DFT results

SrRuO<sub>3</sub> (space group I4/mcm) was studied in r²SCAN, where its density of electronic states g(E) within roughly 0.2 eV on either side of the Fermi level equals 0.271 states/eV per atom, its near-E<sub>F</sub> spin polarization equals -89.24 % and its highest spin magnetic moment among all atomic sites equals 1.137 μ_B. As measured, SrRuO3 (perovskite, Pnma) has an ordered moment of 1.4 μB (for Ru, neutron diffraction).
zinc-blende CuCl (+4.5% uniaxial strain along [110], other dimensions held) was studied in PET-OMAD-S+D3(BJ) (machine-learned potential) (remark: without LO-TO splitting), where its highest phonon wavenumber at q = 0 (without LO–TO splitting) equals 175 cm^-1. When unstrained CuCl (F-43m) is measured, the highest zone-centre phonon is 173 cm⁻¹ (single crystal, 80 K, Raman).
TaWMoN<sub>3</sub> (space group R3) (-0.75% biaxial strain in the (0001) plane) was studied in r²SCAN, where its lowest Γ-point phonon frequency excluding acoustic modes (imaginary reported as negative) equals 155.7 cm^-1.
Within SCAN, Sc<sub>3</sub>InB (space group Pm-3m) (on the lattice of Sc3InN) is found to have a density of electronic states g(E) within roughly 0.2 eV on either side of the Fermi level of 0.780 states/eV per atom.
Within r²SCAN, Ti<sub>3</sub>Rh<sub>5</sub> (space group Pbam) (+2.25% shear strain between [100] and [001]) is found to have an average nearest-neighbor distance of 2.552 Å, a shortest Rh–X distance (X in the first shell) of 2.518 Å and a longest Rh bond length in the first coordination shell of 2.993 Å.
Pt<sub>5</sub>Ni<sub>3</sub> (space group Cmm2) was studied in PET-OMat-S (machine-learned potential), where its ΔE<sub>f</sub> equals -0.05 eV atom⁻¹.
Pb<sub>2</sub>F<sub>2</sub>ClBr (space group P4mm) was studied in GGA-PBE, where its elastic stiffness constant C<sub>13</sub> equals 26.90 GPa, its elastic stiffness constant C<sub>33</sub> equals 28.18 GPa, its elastic stiffness constant C<sub>44</sub> equals 13.49 GPa, its VRH Poisson's ratio equals 0.314, its speed of sound (longitudinal, polycrystalline) equals 2.725 km/s and its transverse sound velocity v<sub>t</sub> of the polycrystalline aggregate equals 1.418 km/s.
TaW<sub>4</sub> (space group R-3m) was studied in PET-OMat-S (machine-learned potential), where its V/N equals 16.5 Å3/atom.
Within DFT-LDA, WRe2 (space group Fmmm) (remark: doubtful: it includes the strain energy of another functional's geometry) is found to have a ΔE<sub>f</sub> of 0.20 eV atom⁻¹.
Within MS2, LuAu<sub>2</sub>In (space group Fm-3m) (+3% biaxial strain in the (001) plane) is found to have a density of electronic states g(E) within roughly 0.2 eV on either side of the Fermi level of 0.388 states/eV per atom and a mean Fermi velocity ⟨v<sub>F</sub>⟩ of 8.657 10⁵ m/s.
Within DFT-LDA, AgCu<sub>2</sub>Sn (space group F-43m) is found to have a density of electronic states g(E) within roughly 0.2 eV on either side of the Fermi level of 0.216 states/eV per atom and a mean Fermi velocity ⟨v<sub>F</sub>⟩ of 12.18 10⁵ m/s.
LiAu6Cd (space group P4/mmm) was studied in GGA-PBEsol, where its lowest Γ-point phonon frequency excluding acoustic modes (imaginary reported as negative) equals 57.91 cm^-1.
Zn<sub>2</sub>SeS (space group P3m1) (P3m1 order with 38% unlike pairs) was studied in MACE-MPA-0 (machine-learned potential), where its ΔE<sub>f</sub> equals -0.76 eV atom⁻¹.
zinc-blende CdS was studied in B3PW91, where its theoretical energy gap equals 2.34 eV. When it is measured, the band gap is 2.4 eV (zincblende, 300 K, direct).
GeSSe (space group I212121) was studied in DFT-LDA (remark: doubtful: it relaxed to a cell whose proportions differ from the given one's by over 8%), where its transverse sound velocity v<sub>t</sub> of the polycrystalline aggregate equals 1.947 km/s and its θ<sub>D</sub> from the mean sound velocity equals 224.2 K.
Within GGA-PBEsol, delafossite CuAlO<sub>2</sub> (space group R-3m) (remark: doubtful) is found to have a reciprocal of the direction-averaged inverse hole effective mass of 2.001 mₑ. Measurements on CuAlO2 (R-3m) find a hole mass of 0.9 m_e (delafossite 3R, single crystal, in the basal plane, 300 K, ARPES).
Within GGA-PBEsol, Sn<sub>2</sub>CGe (space group Cm) is found to have a density of electronic states g(E) within roughly 0.2 eV on either side of the Fermi level of 0.098 states/eV per atom.
Within PBE+SOC, B1 AlN is found to have a theoretical energy gap of 4.61 eV. When AlN (adamantine, P63mc) is measured, the band gap is 6.2 eV (300 K).
In<sub>5</sub>P<sub>4</sub>Sb (space group I-4) was studied in GFN1-xTB (tight binding), where its bulk modulus B<sub>0</sub> equals 63 GPa.
Within GGA-PBE, WReSe<sub>4</sub> (space group P-6m2) is found to have a magnetic moment per atom of 0.08 μB per atom.
Within MACE-MPA-0 (machine-learned potential), Li<sub>4</sub>NH (space group I4<sub>1</sub>/a) (+1% biaxial strain in the (100) plane) is found to have a V/N of 9.8 Å3/atom. Measurements on unstrained Li4NH (I41/a) find a volume of 9.79 Å³/atom (293 K, diffraction).
Within GGA-PBEsol, Cd<sub>2</sub>BiCl (space group R3m) is found to have a V/N of 34.0 Å3/atom.
Within GGA-PBE, Co<sub>8</sub>GeP<sub>5</sub> (space group Cmcm) is found to have a highest spin magnetic moment among all atomic sites of 0.040 μ_B.
YBi (space group Fm-3m) (on the lattice of YSb) was studied in GGA-PBEsol, where its density of electronic states g(E) within roughly 0.2 eV on either side of the Fermi level equals 0.152 states/eV per atom, its mean Fermi velocity ⟨v<sub>F</sub>⟩ equals 8.036 10⁵ m/s, its G<sub>VRH</sub> equals 36.64 GPa, its polycrystalline Young's modulus (Hill) equals 94.70 GPa, its elastic stiffness constant C<sub>11</sub> equals 188.9 GPa and its elastic stiffness constant C<sub>12</sub> equals 19.46 GPa.
Within GGA-PBEsol, ZrP (space group Fm-3m) (at 7.5 GPa) (remark: without LO-TO splitting) is found to have a highest phonon wavenumber at q = 0 (without LO–TO splitting) of 363 cm^-1.
Within GGA-PBEsol, CsPbBrCl<sub>2</sub> (space group P4/mmm) (+0.75% uniaxial strain along [001]) is found to have a mean transverse normal strain of -0.077 %.
Within GGA-PBEsol, BaCaZr<sub>2</sub>O<sub>6</sub> (space group Amm2) is found to have an electron effective mass m* of 0.66 mₑ.
Within SevenNet-l3i5 (machine-learned potential), Ru<sub>2</sub>NiAl<sub>3</sub> (space group Cmmm) (+0.75% biaxial strain in the (001) plane) is found to have a V/N of 13.3 Å3/atom.
Within GGA-PBEsol, InCuO (space group Aem2) (-0.5% uniaxial strain along [100]) is found to have a theoretical energy gap of 0.00 eV.
Within GGA-PBE, Ga<sub>5</sub>P<sub>3</sub>As<sub>2</sub> (space group R3m) (-4.5% uniaxial strain along [1-100], other dimensions held) is found to have an average nearest-neighbor distance of 2.363 Å, a shortest P–X distance (X in the first shell) of 2.348 Å and a longest P bond length in the first coordination shell of 2.381 Å.
MnS2 (space group R-3m) was studied in rev-vdW-DF2, where its V/N equals 17.7 Å3/atom. Experimentally, MnS2 (Pa-3) has a volume of 18.76 Å³/atom (diffraction).
Within PET-MAD-S 1.6+D3(BJ) (machine-learned potential), Ga<sub>2</sub>TeSe (space group P-6m2) (P-6m2 order with 5% unlike pairs) is found to have a ΔE<sub>f</sub> of -0.53 eV atom⁻¹.